Cd2SnGeN4(010) surface (space group Pc) | r²SCAN+rVV10 | E_vac − E_VBM: 5.5 eV
H3P7O9 (space group P1) | DFT-r2SCAN | density: 1.62 g/cm3 | cohesive energy of the solid: 4.40 eV atom⁻¹
Al7Te8I5 (space group P1) | r²SCAN+rVV10 | density: 4.44 g/cm3 | energy above the convex hull of competing phases: 17 meV/atom | cohesive energy of the solid: 3.28 eV atom⁻¹
hexagonal beryllium nitride | DFT-HSE06 | calculated bandgap: 4.7 eV; vs experimental value: Be3N2 (Ia-3): band gap 3.8 eV (film, ellipsometry)
Li4Cu2SbAsS8(2-30) surface (space group P1) | DFT-r2SCAN (remark: perhaps lowered by a distortion) | surface formation energy: 0.3 J/m²
Re2PtN(0001) surface (space group P-6m2) | DFT-r2SCAN | surface formation energy: 1.0 J/m²
HgBeTe2 (space group I-42d) | r²SCAN+rVV10 | calculated bandgap: 1.2 eV
CuAlO2 (space group Pna21) | DFT-HSE06 | calculated bandgap: 1.9 eV
TlGa3As4 (space group I-42m) | DFT-r2SCAN | volume per atom: 24 Å³ per atom
CsBaZr2O6 (space group Fm-3m) | DFT-r2SCAN | net magnetic moment μ: 0.1 μB per atom
Zn2GeO4 (space group R-3), (10-10) surface | DFT-r2SCAN | surface formation energy: 1.1 J/m²
Ag7CrO12 (space group F-43m) | DFT-r2SCAN | ΔH_f: -0.4 eV atom⁻¹
Ba2PtGe2Si (space group Pmm2) | r²SCAN+rVV10 | shear modulus μ: 33 GPa | elastic modulus (E): 84 GPa
LiBeAl3Si33C36 (space group Cm) | DFT-r2SCAN | electronic dielectric permittivity ε_el (r2SCAN meta-GGA): 6.71
Mo24Se31 (space group R3) | DFT-r2SCAN | ΔH_f: -0.6 eV atom⁻¹
Ti4Al2C3 (space group P-3m1) | DFT-r2SCAN | volume per atom: 13 Å³ per atom